DFT results

Task: estimate the r2SCAN result for Cu4ZrO4 in P1, No. 1.
Answer: formation energy -1.5 eV atom⁻¹

Task: estimate the HSE06 result for KCaGd2Y3O5Br2Cl4 in Cm, No. 8.
Answer: formation energy -2.9 eV atom⁻¹

Task: estimate the r²SCAN+rVV10 result for ZrVTe4 in P2/m, No. 10.
Answer: magnetization M 0.0 Bohr magnetons per atom

Q: What does r2SCAN give for Ba3MoS6 in P2_1/c, No. 14?
A: The volume is 29 Å3/atom.

Q: What does r2SCAN give for Ti2GeWN6 in R3, No. 146?
A: The volume is 10 Å3/atom.

Q: What does r2SCAN give for InMo3N5 in Pmm2?
A: The volume is 11 Å3/atom.

Q: What does r²SCAN+U give for CsFeO2 in Pbca, No. 61?
A: The highest magnetic moment on any atom is 3.67 μ_B, the magnetization is 0.00 T and the energy of the lowest non-ferromagnetic order relative to the ferromagnetic state is -344 meV per magnetic atom.
Measurements on it find an ordered moment of 3.9 μB (for Fe, neutron powder diffraction).

Q: What does PBEsol give for In2Ge in P-3m1, No. 164?
A: The formation energy is 0.1 eV atom⁻¹.

Q: What does r²SCAN+DMFT at 600 K with a fixed double counting give for Co3NiAlSi3 in P2_1, No. 4?
A: The relative DMFT spectral weight of the magnetic ions at the poorer gap edge (taken as 0 for no gap or a gap set by a wide band) is 0.00 %.

Q: What does r²SCAN+rVV10 give for SrHf2CoP4 in R3m, No. 160?
A: The ρ is 6.83 g/cc, the energy relative to the most stable decomposition products is 97 meV per atom, the cohesive energy of the solid is 5.42 eV atom⁻¹ and the electronic DOS g(EF) is 0.32 per eV per atom.

Task: estimate the r2SCAN result for SrNb in P4/nmm, No. 129.
Answer: formation energy 0.1 eV atom⁻¹

Task: estimate the r2SCAN result for Nb3Ge5 in I4/mcm, No. 140.
Answer: formation energy 0.1 eV atom⁻¹

Q: What does r²SCAN+U give for Ga3VO6 in C2/c, No. 15?
A: The computed electronic band gap is 1.8 eV.

Task: estimate the r²SCAN+U result for KY2NiO4 in C2/m, No. 12.
Answer: ρ 4.49 g/cc

Task: estimate the r²SCAN+rVV10 result for VOSe in P2/m.
Answer: volume 16 Å3/atom

Task: estimate the HSE06 result for AgMg2(PO4)2 in P2_1/c, No. 14.
Answer: computed smallest direct band-gap energy Eg,dir 2.40 eV